Calculated properties

[HSE06 hybrid DFT] Mo5 Nb2 (C2/m), (001) in-plane biaxial strain of +3%: volume = 17 Å³ per atom
[GFN1-xTB (tight binding)] As5 In6 P1 (C222), (100) in-plane biaxial strain of +2%: volume = 28 Å³ per atom
[r²SCAN+D3(BJ)] CH4 (methane) (I-43m), at a pressure of 1 GPa (remark: doubtful: two programs disagree under rVV10): volume = 8 Å³ per atom
[DFT-LDA] Ba2 Hg1 Mo1 O6 (Fm-3m): volume = 14 Å³ per atom
[r²SCAN+rVV10] Hf1 S1 Te1 (P2_1/m): volume = 28 Å³ per atom
[PET-OMat-S (machine-learned potential)] Ga1 I4 In2 K1 (P2/m): volume = 43 Å³ per atom
[HSE06 hybrid DFT] Ge1 Li2 Ra1 Se4 (I-42m), -2.4% uniaxial deformation along [100]: volume = 27 Å³ per atom
[DFT (PBEsol)] NaBaTiBiO6 (F-43m), -1% biaxial strain in the (001) plane: volume = 13 Å³ per atom
[EAM (force field)] Fe1 Ni4 Pd1 Pt2 (P-4m2): volume = 12 Å³ per atom
[DFT (PBEsol)] Fe1 Ni4 Pd4 (I4/mmm), (110) in-plane biaxial strain of -1.5%: volume = 12 Å³ per atom
[r²SCAN+rVV10] C2 N4 O4 S3 (C2/c), (001) in-plane biaxial strain of -2%: volume = 14 Å³ per atom; vs lab value: unstrained C2 N4 O4 S3 (C2/c): volume 15.61 Å³/atom (293 K, diffraction)
[r²SCAN+D3(BJ)] NbW2MoS8 (Pmm2): volume = 18 Å³ per atom
[HSE06 hybrid DFT] LaLuAl2O6 (P-3m1), at 10 GPa: volume = 12 Å³ per atom
[PET-OMAD-S (machine-learned potential)] B1 In3 N2 P2 (P3m1), at a pressure of 1.5 GPa: volume = 17 Å³ per atom
[mBEEF] Cu1 La2 O6 Pd1 (R-3): volume = 12 Å³ per atom
[Hartree-Fock] Cd1 Hg3 Se8 Zn4 (P3m1), (10-10) in-plane biaxial strain of +0.8%: volume = 29 Å³ per atom
[HSE06 hybrid DFT] Mg2CdZnS4 (P3m1), -1.2% biaxial strain in the (0001) plane: volume = 22 Å³ per atom
[N12] Li6 Ta7 (R-3m): volume = 16 Å³ per atom
[r2SCAN meta-GGA] scheelite-type calcium molybdenum oxide: volume = 13 Å³ per atom; vs lab value: volume 12.99 Å³/atom (298 K, diffraction)
[DFT (PBEsol)] Ti4VGa3 (I4/mmm): volume = 15 Å³ per atom
[DFT (PBEsol)] Ag4 Ga1 (I-42m): volume = 18 Å³ per atom
[r2SCAN meta-GGA] Sc3GeN (Pm-3m): volume = 16 Å³ per atom
[r2SCAN meta-GGA] Na2ScFeO4 (P2/m): volume = 11 Å³ per atom
[PET-OMAD-S (machine-learned potential)] Co1 Pt2 Si3 Ti3 (P3m1), (0001) in-plane biaxial strain of -1%: volume = 16 Å³ per atom